Computed values

## WSTe (space group No. 6)
r²SCAN results
average DOS within approximately ±0.4 eV of the Fermi level: 0.245 states/eV per atom

## ordered PdNiGe0.5Si1.5 (space group No. 6)
AM05 results
average DOS within approximately ±0.2 eV of the Fermi level: 0.287 states/eV per atom

## BaBPF10 (space group No. 189), (0001) in-plane biaxial strain of +1.5%
GGA-PBE results
calculated band gap E_g: 7.20 eV

## MoVP2Br2 (space group No. 187)
r2SCAN+rVV10 results
E_f: -0.16 eV per atom

## CdZn5O6 (cadmium zinc oxide) (space group No. 8), (010) in-plane biaxial strain of -3%
HSE06@PBE results
calculated minimum direct band gap: 2.080 eV

## Mg3P2 (magnesium phosphide) (space group No. 224)
r²SCAN results
remark: without LO-TO splitting
highest optical phonon frequency at Γ: 394 1/cm

## Ag2SiO3 (space group No. 59)
GGA-PBEsol results
remark: without LO-TO splitting
highest optical phonon frequency at Γ: 1049 1/cm

## Na2Ge2Se5 (space group No. 63), uniaxial strain ∥ [010]: -2.4%, transverse dimensions constant
MACE-MPA-0 (machine-learned potential) results
ΔE vs. the undeformed cell: 1.083 meV per atom
uniaxial stress (tension positive): -0.513 GPa

## CuAu-type Ga0.5In0.5P, (001) in-plane biaxial strain of +1.6%
GGA-PBEsol results
min. optical phonon freq. at Γ (imag. as negative): 80.67 1/cm

## NiAs-type MoN (space group No. 194)
r²SCAN results
average DOS within approximately ±0.2 eV of the Fermi level: 0.457 states/eV per atom
mean Fermi speed: 7.110 10⁵ m/s

## TaSe2 (tantalum selenide) (space group No. 194)
SevenNet-l3i5 (machine-learned potential) results
remark: doubtful: it includes the strain energy of another functional's geometry
E_f: -0.79 eV per atom

## LuYAl2O6 (lutetium yttrium aluminum oxide) (space group No. 155)
RPBE results
remark: doubtful: it includes the strain energy of another functional's geometry
E_f: -3.01 eV per atom

## 10H-ZnS
PBE0 results
calculated minimum direct band gap: 3.923 eV
experiment: ZnS (β, F-43m): band gap = 3.54 eV (300 K)

## Sr4AlVO8 (strontium aluminum vanadium oxide) (space group No. 12)
GGA-PBE results
remark: without LO-TO splitting
highest optical phonon frequency at Γ: 691 1/cm

## ordered InTe0.25Se0.25S0.5 (space group No. 42)
GGA-PBE results
calculated band gap E_g: 0.00 eV

## PtCu3 (space group R-3m)
WC results
average DOS within approximately ±0.2 eV of the Fermi level: 0.339 states/eV per atom
mean Fermi speed: 8.535 10⁵ m/s

## In3GaTe4, sheet
HSE06@PBE results
calculated band gap E_g: 2.13 eV

## Sn4S3Te5 (space group Pm), on the lattice of W4S3Te5
r2SCAN+D3(BJ) results
average DOS within approximately ±0.4 eV of the Fermi level: 0.355 states/eV per atom

## AlSbP2Br2 (space group No. 10), at 1 GPa
PET-MAD-S 1.6 (machine-learned potential) results
V/N: 23.5 Å3/atom

## LiCrO2 (lithium chromium oxide) (space group No. 12)
LDA results
average Li-site bond length (6 nearest neighbors): 2.056 angstrom

## ZrMoN2 (zirconium molybdenum nitride) (space group No. 166)
LDA results
remark: doubtful: it includes the strain energy of another functional's geometry
E_f: -1.55 eV per atom

## AlH3 (aluminum hydride) (space group No. 167), at 3 GPa
PET-MAD-S 1.6+D3(BJ) (machine-learned potential) results
remark: without LO-TO splitting
highest optical phonon frequency at Γ: 2117 1/cm

## ordered AlTa0.5Nb0.5O4 (space group No. 8), (001) in-plane biaxial strain of -1.5%
GGA-PBE results
V/N: 11.8 Å3/atom

## SiGeP2O (space group No. 4)
rSCAN results
orientationally averaged effective hole mass (harmonic average): 0.766 m_e

## Si2P2O (space group No. 36)
GGA-PBE results
remark: doubtful: it includes the strain energy of another functional's geometry
E_f: -0.79 eV per atom

## Pb2BiTaO6 (lead bismuth tantalum oxide) (space group No. 38), (001) in-plane biaxial strain of -2.25%
GLLB-SC results
electron band mass: 0.67 m_e

## Fe3O4 (iron oxide) (space group No. 216)
HSE03 results
total magnetic moment per atom: 1.29 μ_B/atom
experiment: Fe3O4 (inverse spinel, Fd-3m): saturation moment per atom = 0.586 μB (low temperature)

## Ag-Cu-In compound AgCuIn (space group No. 8), (001) in-plane biaxial strain of +2%
PBE+D3 results
average DOS within approximately ±0.4 eV of the Fermi level: 0.238 states/eV per atom

## orthorhombic Ba2SiO4 (space group Pnma), at 8 GPa
GLLB-SC results
calculated minimum direct band gap: 8.814 eV

## 4H-SiC (space group No. 186), initially P63mc, polymorph 1
PET-MAD-S 1.6 (machine-learned potential) results
V/N: 10.4 Å3/atom
experiment: SiC (R3m): volume = 10.34 Å³/atom (diffraction)

## ordered Cd0.2Zn0.8O (space group No. 160)
MACE-MPA-0 (machine-learned potential) results
elastic modulus C44: 26.58 GPa

## Li2MnFeO4 (lithium manganese iron oxide) (space group No. 119), uniaxial strain ε = -1% along [110]
GGA-PBE results
average DOS within approximately ±0.2 eV of the Fermi level: 0.474 states/eV per atom
DOS spin polarization near E_F: -45.52 %
highest spin moment of any atom: 3.728 μ_B
ΔE vs. the undeformed cell: 0.800 meV per atom
uniaxial stress (tension positive): -2.238 GPa